DFT results

When OsMoCl8 (P2, #3) is calculated with r2SCAN+U, the magnetic moment is 0.00 μB/atom.
When Fe7Ge (Im-3m) (transition: Curie) is calculated with PBE linear response, Monte Carlo, the Curie temperature by linear response is 959 K.
When lithium aluminate (C2/m, #12) is calculated with r2SCAN, the formation energy is -2.94 eV/atom. As measured, LiAlO2 (P41212) has a formation enthalpy of -1190 kJ/mol (298 K, Kubaschewski's thermochemical tables).
When ZrCCl8 (P-1, #2) (NM calculation) is calculated with r2SCAN+rVV10, the density is 2.45 g/cm³ and the cohesive energy is 3.62 eV/atom.
When Tl2Ag2TeS (P2_1/m, #11) is calculated with r2SCAN+rVV10, the calculated band gap is 0.84 eV.
We ran HSE06 on LiBiS2 (R-3m, #166) and found that its calculated least direct gap is 2.02 eV.
When EuI2 (P21/c) is calculated with PBE, the volume is 42.9 Å³/atom. As measured, it has a volume of 41.04 Å³/atom (diffraction).
When K2HfI6 (I4/m, #87) is calculated with r2SCAN+rVV10, the density is 4.66 g/cm³, the energy above competing phases is 15 meV/atom and the cohesive energy is 3.26 eV/atom.
We ran HSE06+D3 on Ag2CdSeI2 (Cmc2_1, #36) and found that its volume is 31.7 Å³/atom.
When LiAg2TaTe4 (P-42m) is calculated with r2SCAN+rVV10, the volume is 29.8 Å³/atom.
We ran r2SCAN+U on Sr2FeO3Cl (P4/nmm) and found that its density is 4.70 g/cm³ and its energy above competing phases is -28 meV/atom.
When Ho3Cu4Sn4 (C2/m, #12) is calculated with r2SCAN (remark: 4f moments left out), the magnetic moment is 0.00 μB/atom.
When beryllium carbonate (P6_3/m, #176) is calculated with a learned potential, on a structure that the potential relaxed and DFT didn't, the volume by a learned potential, on a structure that it relaxed and DFT didn't is 11.68 Å³ per atom, the formation energy by a learned potential, on a structure that it relaxed and DFT didn't is -1.999 eV per atom and the energy above rivals by a learned potential, on a structure that it relaxed and DFT didn't is 179 meV per atom. Experimentally, BeCO3 (phase not stated) has a formation enthalpy of -1024 kJ/mol.
When Be2OF2 (Cmc21) is calculated with r2SCAN, the density is 2.72 g/cm³, the energy above competing phases is 47 meV/atom and the cohesive energy is 5.69 eV/atom.
When Ruddlesden–Popper SrGd2Fe2O7 (P4_2/mnm, #136) is calculated with HSE06, the largest atomic moment is 6.85 μB, the magnetisation is 0.00 T and the lead of parallel spins over the best other order is -124 meV per magnetic atom.
When Hg3O2Cl2 (P2_1/c, #14) is calculated with r2SCAN, the volume is 19.8 Å³/atom. When it is measured, the volume is 19.73 Å³/atom (diffraction).